Simulation summary

According to HSE, BaGa<sub>2</sub>HfO<sub>6</sub> (space group R-3) has an atomic volume of 15.0 Å^3/atom.
At the r²SCAN level, cubic CeCs₂I₆ (space group #225) shows an atomic volume of 48.4 Å^3/atom.
According to optB86b-vdW, Cd2Ge3 (space group C2/m) has an atomic volume of 21.2 Å^3/atom.
At the PET-OMAD-S (machine-learned potential) level, In<sub>8</sub>N<sub>3</sub>As<sub>4</sub>P (space group P3m1) shows an atomic volume of 22.7 Å^3/atom.
According to r²SCAN, Mn<sub>2</sub>Rh<sub>3</sub>As (space group P-3m1) has an atomic volume of 14.3 Å^3/atom.
According to r2SCAN+rVV10, ZrW<sub>2</sub>Se<sub>4</sub>Te<sub>2</sub> (space group P3m1) has an atomic volume of 23.6 Å^3/atom.
At the GGA-PBEsol level, V<sub>2</sub>AgO<sub>6</sub> (space group P-1) (at 2 GPa) shows an atomic volume of 11.2 Å^3/atom.
At the PET-OMat-S (machine-learned potential) level, TiNb<sub>4</sub> (space group I4/m) (at 6 GPa) shows an atomic volume of 17.4 Å^3/atom.
At the r²SCAN level, Hg<sub>8</sub>SeTe<sub>7</sub> (space group R3m) shows an atomic volume of 34.8 Å^3/atom.
At the r2SCAN+D3(BJ) level, Zr2TiVS8 (space group P-3m1) shows an atomic volume of 20.5 Å^3/atom.
According to r2SCAN+D3(BJ), ZrTeFI (space group R3m) has an atomic volume of 25.2 Å^3/atom.
According to GGA-PBEsol, VRh8 (space group I4/mmm) (at 9 GPa) has an atomic volume of 13.0 Å^3/atom.
According to GGA-PBEsol, In<sub>5</sub>P<sub>2</sub>AsSb<sub>2</sub> (space group I-4m2) has an atomic volume of 29.5 Å^3/atom.
According to LDA, ZrSPo (space group Pnma) (+3% uniaxial strain along [100]) has an atomic volume of 26.4 Å^3/atom.
According to r²SCAN, Al<sub>5</sub>Sb<sub>3</sub>Te<sub>3</sub> (space group Pmm2) ((001) plane strained biaxially by +0.5%) has an atomic volume of 31.3 Å^3/atom.
According to PET-OMat-S+D3(BJ) (machine-learned potential), GeCl2Br2 (space group C2/c) (at 3 GPa) has an atomic volume of 25.9 Å^3/atom.
According to r²SCAN, tetragonal Fe₂UP₂ (space group #129) (remark: doubtful: the cell isn't fully relaxed) has an atomic volume of 14.1 Å^3/atom.
According to PET-OMat-S+D3(BJ) (machine-learned potential), NiAs-type magnesium telluride (space group P6<sub>3</sub>/mmc) has an atomic volume of 25.4 Å^3/atom. In the lab, MgTe (P63mc) shows a volume of 33.00 Å³/atom (diffraction).
According to PET-OMat-S (machine-learned potential), FeTl3 (space group P42/mnm) has an atomic volume of 24.8 Å^3/atom.
At the r²SCAN level, RbVBr6 (space group F-43m) (+1.5% uniaxial strain along [001]) shows an atomic volume of 35.1 Å^3/atom.
At the HSE level, WGe<sub>2</sub> (tungsten digermanide) (space group I4/mmm) ((110) plane strained biaxially by -2.4%) shows an atomic volume of 14.4 Å^3/atom.
At the r²SCAN level, AlAgF<sub>6</sub> (space group R-3) (-3% uniaxial strain parallel to [0001]) shows an atomic volume of 11.7 Å^3/atom.
According to MACE-MPA-0 (machine-learned potential), HfNbZr<sub>2</sub>Ti<sub>4</sub>As<sub>4</sub> (space group Amm2) has an atomic volume of 17.1 Å^3/atom.
According to r²SCAN, CsLiSn<sub>4</sub>Cl<sub>10</sub> (space group I422) has an atomic volume of 28.6 Å^3/atom.
At the rVV10 level, 1T-tantalum(IV) sulfide shows an atomic volume of 20.0 Å^3/atom. Experimentally, TaS2 (Fmm2) has a volume of 35.06 Å³/atom (diffraction).
At the MACE-MPA-0 (machine-learned potential) level, PuSb (space group Pm-3m) shows an atomic volume of 26.9 Å^3/atom. Experimentally, PuSb (Fm-3m) has a volume of 30.39 Å³/atom (diffraction).
At the r2SCAN+D3(BJ) level, C6Br6 (space group P21/c) (+1.5% biaxial strain in the (100) plane) shows an atomic volume of 21.4 Å^3/atom.
At the r2SCAN+D3(BJ) level, CN<sub>6</sub>O (space group Pnma) (at 3 GPa) shows an atomic volume of 11.1 Å^3/atom. Experiment gives CN6O (Pnma) at ambient pressure a volume of 13.58 Å³/atom (150 K, diffraction).
At the optB88-vdW level, TiScBr<sub>6</sub> (space group R-3) shows an atomic volume of 27.3 Å^3/atom.
According to PET-OMat-S (machine-learned potential), PbSn2S3 (space group P-3m1) has an atomic volume of 25.7 Å^3/atom.
At the GGA-PBEsol level, Ca<sub>2</sub>VO<sub>4</sub> (space group I4/mmm) shows an atomic volume of 11.7 Å^3/atom.
According to HSE, Cs2InF5 (space group P4/mmm) has an atomic volume of 24.4 Å^3/atom.